DFT results

[mBJ] trigonal GaAl5N6 [P31m, #157]: theoretical band gap = 4.8 eV
[GW (G0W0@PBE)] cubic SrTiO3 [Pm-3m], -2% uniaxial strain along [110]: theoretical band gap = 3.3 eV; vs experiment: unstrained SrTiO3 (cubic perovskite, Pm-3m): band gap 3.25 eV
[PBEsol] rhombohedral ordered Ga0.5Al0.5N [R-3m, #166]: theoretical band gap = 2.0 eV
[PBE+D3(BJ)] monoclinic ordered WSe0.25Te1.75 [Pm, #6], -3% (001) biaxial strain: theoretical band gap = 0.0 eV
[HSE06] BaTiO3 [Amm2]: theoretical band gap = 3.8 eV; vs experiment: BaTiO3 (phase not stated): band gap 3.41 eV (polycrystal, thermal gap extrapolated to 0 K from high-temperature redox enthalpies, high-temperature equilibrium conductivity)
[PBEsol] ordered AlSe0.5S0.5, free-standing 2D crystal, constrained to the Ga2SeS lattice: theoretical band gap = 2.0 eV
[HSE06] hexagonal FeTe [P63/mmc] (remark: doubtful): theoretical band gap = 0.0 eV
[PBEsol] rhombohedral YSc2InN4 [R3m, #160]: theoretical band gap = 0.7 eV
[AM05] trigonal Bi3InGa2N6 [P3m1, #156]: theoretical band gap = 0.0 eV
[HSE06@PBE] pyrochlore In2Ge2O7, under biaxial strain of +3.6% in the (001) plane, other dimensions fixed: theoretical band gap = 2.2 eV; vs experiment: unstrained In2Ge2O7 (C2/m): band gap 4.43 eV
[PBE] rhombohedral ordered Zr0.5Ti0.5Se2 [R-3m, #166]: theoretical band gap = 0.0 eV
[HSEsol] Sn6PAs3 [R-3m], on the lattice of Cd6PAs3: theoretical band gap = 0.0 eV
[r²SCAN] Ni3Cu5 [P2/m], +1.5% biaxial strain in the (010) plane: theoretical band gap = 0.0 eV
[PBEsol+D3(BJ)] trigonal In2PI [P3m1, #156]: theoretical band gap = 0.0 eV
[LDA] orthorhombic WRe [Cmmm, #65]: theoretical band gap = 0.0 eV
[LDA] monoclinic ordered ReSe1.25S0.75 [Cm, #8]: theoretical band gap = 0.0 eV
[PW91] InAlPAs [Pmm2], +1.5% biaxial strain in the (001) plane, other dimensions held: theoretical band gap = 0.7 eV
[RPBE+D3] rhombohedral Sb2Te2S [R3m, #160]: theoretical band gap = 0.6 eV
[PBEsol] In5GaTe2Se4, sheet, +3% biaxial strain in its plane: theoretical band gap = 1.0 eV
[PBEsol] rhombohedral ScIn2GaO6 [R3, #146], +1.5% (10-10) biaxial strain: theoretical band gap = 2.2 eV
[PBEsol] rhombohedral HfZrCN [R3m, #160], -3% (0001) biaxial strain: theoretical band gap = 0.0 eV
[PBEsol] monoclinic ordered Sn0.5Si0.5O2 [Pc, #7], +3% strain along [010], no Poisson relaxation: theoretical band gap = 3.1 eV
[PBE] Ga3Se2S, free-standing 2D crystal, +1.5% in-plane biaxial strain: theoretical band gap = 1.6 eV
[PBEsol] rhombohedral ordered Sn0.125Si0.875 [R3, #146], -4.5% (11-20) biaxial strain: theoretical band gap = 0.0 eV
[PBE] orthorhombic ordered Ta0.5Nb0.5As0.5Sb0.5 [Imm2, #44]: theoretical band gap = 0.0 eV
[PBE0@PBE] HfZrO4 [Cmmm]: theoretical band gap = 6.5 eV
[PBEsol] monoclinic ordered Ba0.5Ca0.5Sb2 [Pm, #6], under biaxial strain of +1.6% in the (001) plane, other dimensions fixed: theoretical band gap = 0.0 eV
[r2SCAN+D3(BJ)] alpha-SnO [P4/nmm], +2% biaxial strain in the (001) plane: theoretical band gap = 0.4 eV; vs experiment: unstrained SnO (P4/nmm): band gap 0.7 eV
[HSE06@PBE] K5AgS3 [P-62m], +1.5% biaxial strain in the (0001) plane: theoretical band gap = 2.0 eV
[HSE06] monoclinic Sc4Al3N7 [C2/m, #12]: theoretical band gap = 1.4 eV
[HSE06@PBE] monoclinic ordered MoS1.5Se0.5 [Cm, #8]: theoretical band gap = 1.2 eV; vs experiment: MoS1.5Se0.5 (alloy, P63/mmc): optical gap 1.79 eV (1 layer, photoluminescence)
[RPBE] tetragonal Sr2ScBiO6 [P4/mmm, #123], constrained to the Sr2ScNbO6 lattice: theoretical band gap = 0.0 eV